SrPbZrSnO6 (Pm), cell parameters taken from SrPbZrTiO6; DFT (PBE); average nearest-neighbor distance: 2.136 Å; average nearest-neighbor distance at the 5-coordinate Sn site: 2.030 Å
Co4N (Pm-3m), on the lattice of Mn4N; SevenNet-l3i5 (machine-learned potential); polycrystalline longitudinal sound velocity: 5.702 km/s; transverse acoustic velocity vT in polycrystalline form: 2.385 km/s; Debye temperature ΘD from the average sound velocity: 367.0 K
LiAg3Rh2O6 (C2/m), uniaxial strain ε = +3% along [001]; DFT (PBE) (remark: doubtful: the smearing may have much effect on the result); total magnetic moment per atom: 0.17 μB/atom
GeHfO4 (Cmmm); DFT (PBE); total (electronic + ionic) dielectric constant: 22.0
Hf4CN3 (Cmmm); DFT (PBEsol); density of states within about 0.2 eV of the Fermi energy: 0.249 states/eV per atom
Fe3MnPtNi (P4mm); DFT (PBEsol) (remark: doubtful); density of states within about 0.2 eV of the Fermi energy: 0.871 states/eV per atom; spin polarisation near the Fermi level: -3.56 %; maximum local spin moment: 2.624 Bohr magnetons
Zn2STe (P-4m2); LDA+U; volume per atom: 21.9 Å3/atom
HfCoPdSi2 (Cmme); r2SCAN meta-GGA; D_calc: 9.292 g/cm3; average nearest-neighbor distance: 2.391 Å; length of lattice vector a: 5.373 Å; b lattice parameter: 9.908 Å; cell parameter along the c axis: 5.371 Å; average nearest-neighbor distance at the 4-coordinate Pd site: 2.395 Å
AlRe3 (Fm-3m); WC (remark: doubtful); D(EF): 0.952 states/eV per atom; avg. Fermi velocity vF: 3.315 10⁵ m/s
WRuP2Br2 (P-6m2); DFT-LDA; calculated band gap: 0.00 eV
Ag5FCl4 (I4/mmm), +1% biaxial strain in the (100) plane; DFT (PBEsol); volume per atom: 20.5 Å3/atom
24R-SiC (R3m); MEAM (force field); volume per atom: 10.4 Å3/atom [measured: volume 10.37 Å³/atom (24-layer polytype, diffraction)]
SnZnO2 (P4mm), 3 GPa; DFT-LDA; volume per atom: 14.4 Å3/atom
MnGa4 (Im-3m); DFT (PBEsol) (remark: doubtful); density of states within about 0.4 eV of the Fermi energy: 0.372 states/eV per atom
In2GaN2As (Imm2); PBE+D3(BJ); ΔHf: -0.08 eV/atom
ordered Si0.5Ge0.5 (P-6m2), uniaxial strain ε = +2% along [11-20]; rSCAN; calculated band gap: 0.30 eV [measured: Si0.5Ge0.5 (alloy, amorphous): optical gap 1.45 eV (film, hydrogenated a-Si,Ge:H, about 50 at.% Ge, glow discharge, Tauc plot)]
FePtNi2 (F-43m); DFT (PBEsol) (remark: doubtful); volume per atom: 11.6 Å3/atom
GaAl2 (P-3m1), (0001) in-plane biaxial strain of -1.2%; DFT-LDA (remark: doubtful: the k-mesh, or the interpolation on it, may be too coarse); lowest optical phonon frequency at Γ (imaginary shown as negative): 59.79 1/cm
CdI2-type HfS2, (0001) in-plane biaxial strain of -3.6%; GW (G0W0 from PBE); calculated band gap: 1.34 eV [measured: HfS2 (P-3m1): band gap 1.96 eV (n-type)]
Ba2ZrSnO6 (P4/mmm), (100) in-plane biaxial strain of -1.5%; rigid-ion Morse (force field); volume per atom: 14.1 Å3/atom
CuGaS2 (P3m1); DFT (PBE); volume per atom: 19.5 Å3/atom [measured: CuGaS2 (I-42d): volume 18.75 Å³/atom (diffraction)]
GdAlO3 (R-3c); PET-OMat-S (machine-learned potential); volume per atom: 10.6 Å3/atom [measured: GdAlO3 (Pnma): volume 10.38 Å³/atom (295 K, diffraction)]
MoSeTe (P63mc), (0001) in-plane biaxial strain of -0.5%; PBE+D3(BJ) (remark: without LO-TO splitting); ω_max(Γ): 322 1/cm
purple plague (AuAl2) (Fm-3m), at 16 GPa; DFT-LDA; density of states within about 0.2 eV of the Fermi energy: 0.286 states/eV per atom; avg. Fermi velocity vF: 10.96 10⁵ m/s
GeSSe, sheet; DFT (PBE); length of lattice vector a: 3.535 Å; average nearest-neighbor distance: 2.493 Å; z_max − z_min of the atomic positions: 2.913 Å
AgCoRhF6 (P42nm); PBE+U; maximum local spin moment: 2.790 Bohr magnetons
WCrSe4 (P-6m2), [1-100]–[0001] shear strain: +3%; GW (G0W0 from PBE); calculated band gap: 0.95 eV
NbP (I41md), (001) in-plane biaxial strain of +2.25%; PET-OMat-S (machine-learned potential); lowest optical phonon frequency at Γ (imaginary shown as negative): 173.3 1/cm
BaSrZr2O6 (P4/mmm), at 3 GPa; HSE06@PBE; calculated direct band gap: 5.465 eV
SnSSe (P21/m); PBE+D3(BJ); length of lattice vector a: 5.918 Å; b lattice parameter: 3.751 Å; cell parameter along the c axis: 6.484 Å; D_calc: 5.301 g/cm3; average nearest-neighbor distance: 2.629 Å; angle between the a and c axes of the conventional cell: 90.52 deg
SnSeTe (P-6m2); rev-vdW-DF2; density of states within about 0.2 eV of the Fermi energy: 0.603 states/eV per atom
α-Rh2O3, (0001) in-plane biaxial strain of +1%; PET-OMat-S (machine-learned potential); lowest optical phonon frequency at Γ (imaginary shown as negative): 185.2 1/cm